C3H9Cl3N2Si (P21/c): calculated and measured properties

Volume. Experiment gives 12.25 Å³/atom (diffraction). Calculations give 11.82 Å³/atom with r2SCAN+rVV10.